First-principles data

crystal; space group; system; functional; remark; result; lab value
TaTiIr2; P4/mmm; -; PBEsol; -; lowest ω_opt(Γ) (< 0 if imaginary) 90.54 cm^-1; -
Ba2ZrTiO6; P4/mmm; biaxially strained by -1% in the (001) plane; MACE-MPA-0+D3(BJ) (machine-learned potential); -; cell volume per atom 13.8 Å³/atom; -
h-WO3; P6/mmm; under +3% shear between [11-20] and [1-100]; PBE; doubtful; hole effective mass mh* harmonically averaged over directions 1.931 m₀; -
ZrCu; Pm-3m; -; LDA; -; "density of electronic states g(E) within roughly 0.2 eV on either side of the Fermi level 1.293 states/eV per atom; mean Fermi velocity ⟨vF⟩ 3.215 10⁵ m/s"; -
CdZnSe2; R-3m; -; PBE; -; mean Fermi velocity ⟨vF⟩ 4.054 10⁵ m/s; -
Ti3W3SiGe2; P-62m; -; revPBE; -; enthalpy of formation -0.37 eV/atom; -
MoO2Br2; -; sheet, +0.5% biaxial strain in its plane; rSCAN; -; E_vac − E_VBM 7.38 eV; -
anatase TiO2; I41/amd; -; GW (G₀W₀@PBE); -; calculated energy gap 3.59 eV; band gap 3.2 eV (anatase)
ZrSnO4; P-3m1; +1.5% biaxial strain in the (0001) plane; PET-OMat-S+D3(BJ) (machine-learned potential); -; cell volume per atom 14.1 Å³/atom; -
SnGe3O8; C2/m; biaxially strained by -0.5% in the (001) plane; PBE0@PBE; -; calculated Eg^dir 3.424 eV; -
InN; -; -; PBE+D3; -; cell volume per atom 15.7 Å³/atom; volume 15.39 Å³/atom (diffraction)
Sc2Se2Te; R3m; -1.5% biaxial strain in the (0001) plane; MACE-MPA-0+D3(BJ) (machine-learned potential); -; lowest ω_opt(Γ) (< 0 if imaginary) 64.78 cm^-1; -
HfTeF2; P4/mmm; +2% biaxial strain in the (001) plane, other dimensions held; PET-MAD-S 1.6 (machine-learned potential); without LO-TO splitting; top zone-centre optical mode 312 cm^-1; -
TiOCl; -; sheet; optB86b-vdW; -; density of electronic states g(E) within roughly 0.2 eV on either side of the Fermi level 0.496 states/eV per atom; -
PbSrZr2O6; Amm2; -; MACE-MPA-0 (machine-learned potential); without LO-TO splitting; top zone-centre optical mode 731 cm^-1; -
Ru5Rh; P-3m1; -; PBE+SOC; -; density of electronic states g(E) within roughly 0.4 eV on either side of the Fermi level 0.950 states/eV per atom; -
Ga2NP; P-3m1; lattice parameters set to Al2NP values; r2SCAN+rVV10; -; "density of electronic states g(E) within roughly 0.2 eV on either side of the Fermi level 0.278 states/eV per atom; mean Fermi velocity ⟨vF⟩ 10.68 10⁵ m/s"; -
wurtzite MgO; P63mc; -; r2SCAN; -; calculated Eg^dir 4.008 eV; MgO (NaCl type, Fm-3m): band gap 8.0 eV
W3MoS8; Imm2; -; PET-OMat-S+D3(BJ) (machine-learned potential); -; cell volume per atom 17.6 Å³/atom; -
Sb2OSe2; P4/nmm; uniaxially strained by -1% along [100]; PBE+D3(BJ); -; "strain energy per atom 0.606 meV atom⁻¹; longitudinal stress in uniaxial tension (+) or compression (−) -0.871 GPa"; -
Ni3Ag2CuSn2; Pm; biaxially strained by +0.5% in the (010) plane; MACE-MPA-0 (machine-learned potential); -; "strain energy per atom 0.376 meV atom⁻¹; average in-plane stress (tensile positive) 0.782 GPa"; -
Mn2Zn2Ta2O9; P-3c1; -; PBE+U; -; enthalpy of formation -2.58 eV/atom; -
HfGe3O8; I4/mmm; -; r2SCAN; -; cell volume per atom 9.5 Å³/atom; -
PtGe; P-3m1; -; r2SCAN; -; cell volume per atom 20.2 Å³/atom; PtGe (Pnma): volume 16.14 Å³/atom (diffraction)
InGaAlAs3; P3m1; uniaxially strained by +0.75% along [11-20]; PBE; -; average lateral strain -0.169 %; -
Cs2ScInF6; Fm-3m; -; PET-MAD-S 1.6 (machine-learned potential); -; cell volume per atom 20.3 Å³/atom; -
InNbC2; P63mc; biaxially strained by -3% in the (0001) plane; PET-MAD-S 1.6+D3(BJ) (machine-learned potential); -; cell volume per atom 14.9 Å³/atom; -
hexagonal MnTe; -; -; PBEsol; not the ground state; "DOS at EF 0.632 states/eV per atom; mean Fermi velocity ⟨vF⟩ 4.106 10⁵ m/s; spin polarization near the Fermi level 3.85 %; largest atomic spin magnetic moment 3.865 Bohr magnetons"; ordered moment 4.35 μB (single crystal, for Mn, single-crystal neutron diffraction at 90 K)
InB2N2P; P3m1; -; PBEsol; -; lowest ω_opt(Γ) (< 0 if imaginary) 118.1 cm^-1; -
CoCu; P2/m; -; r2SCAN; -; magnetic moment per atom 0.89 Bohr magnetons per atom; -
V2SiN2S2; P-6m2; -2.4% biaxial strain in the (0001) plane; MACE-MPA-0 (machine-learned potential); -; lowest ω_opt(Γ) (< 0 if imaginary) -92.64 cm^-1; -
Rb2PdCl4; P4/mmm; -; SCAN; -; calculated Eg^dir 1.971 eV; -